Calculated properties

Crystal & Space group & expt. & Theory & Remark & K0 [GPa] \\
\hline
D03 Mg₃Y & Fm3̄m & - & PBEsol & - & 43 \\
HgSeSnTe & Pmc2₁ & - & optB88-vdW & - & 26 \\
Cu₃P₂Y & P3̄m1 & - & HSE06 & - & 114 \\
In₃Rh₄Ti & P4/mmm & - & HSE06 & - & 183 \\
AuPdZr₄ & P4/mmm & - & PBEsol & - & 134 \\
Ge₂HfSi₄Ta₂ & C222 & - & MACE-MPA-0 (machine-learned potential) & - & 194 \\
CsSbZn & R3m & - & PBEsol & - & 24 \\
Al₂BaH₂ & P3̄m1 & - & PBEsol & - & 43 \\
MoP2 & C2/m & MoP2 (Cmc21): bulk modulus 238 GPa (equation-of-state fit to compression data) & PET-OMat-S (machine-learned potential) & - & 164 \\
La2Pt2O3N & Fmmm & - & MACE-MPA-0 (machine-learned potential) & doubtful: it relaxed to a cell whose proportions differ from the given one's by over 8% & 102 \\
AuCdNiSr & R3m & - & PBEsol & - & 53 \\
CuAu-ordered AlCuS₂ & - & AlCuS2 (chalcopyrite, I-42d): bulk modulus 94 GPa & PET-OMAD-S (machine-learned potential) & - & 89 \\
As₃ScSe₄Te₂ & Cm & - & MACE-MPA-0+D3(BJ) (machine-learned potential) & - & 22 \\
HNaPd₂ & Fd3̄m & - & MACE-MPA-0 (machine-learned potential) & - & 68 \\
Br₆CaLaNa & P3 & - & PBEsol & - & 35 \\
Al₂Ru₃Ti & P3̄m1 & - & BEEF-vdW & - & 204 \\